DFT results

Mg$_{3}$ZnTi$_{2}$Si$_{2}$O$_{12}$ (P1), same cell size and shape as Mg$_{3}$ZnGe$_{2}$Si$_{2}$O$_{12}$ by r²SCAN (remark: doubtful) → m$_{e}$* 3.74 m_0
WSe$_{2}$ (P$\bar{6}$m2), at a pressure of 8 GPa by LDA → directionally averaged hole effective mass (harmonic mean) 1.136 m_0; vs measured: WSe2 (monolayer, P63/mmc): hole mass 0.45 m_e (monolayer, temperature dependence of Shubnikov-de Haas oscillation amplitude)
TaMoC$_{2}$ (P$\bar{6}$m2) by MACE-MPA-0 (machine-learned potential) → stiffness matrix element C44 65.81 GPa, Poisson's ratio from the Hill-averaged bulk and shear moduli 0.358, longitudinal wave velocity of the polycrystalline aggregate 6.700 km/s, isotropic aggregate V$_{S}$ 3.147 km/s, elastic Debye temperature θ$_{D}$ 474.9 K
Sr$_{6}$In$_{2}$O (Fm$\bar{3}$m), -0.5% axial strain in the [111] direction by PBEsol → N(E) within ~0.2 eV of E$_{F}$ 1.212 states/eV per atom, strain energy E$_{s}$ 0.126 meV per atom, uniaxial stress (tension positive) -0.260 GPa
SrHfSn$_{2}$O$_{6}$ (F$\bar{4}$3m) by LDA → cell volume per atom 13 Å³ per atom
C$_{51}$H$_{33}$Cl$_{3}$O$_{4}$S$_{4}$ (P1), at a pressure of 2 GPa by rVV10 → cell volume per atom 10 Å³ per atom; vs measured: C51H33Cl3O4S4 (P1) at ambient pressure: volume 11.00 Å³/atom (150 K, diffraction)
TaHf$_{7}$N$_{4}$ (P3m1), (0001) in-plane biaxial strain of -1.6% by AM05 → N(E) within ~0.4 eV of E$_{F}$ 0.589 states/eV per atom
NiTlSe (C2/m) by PBEsol (remark: without LO-TO splitting) → ω$_{max}$(Γ) 286 cm-1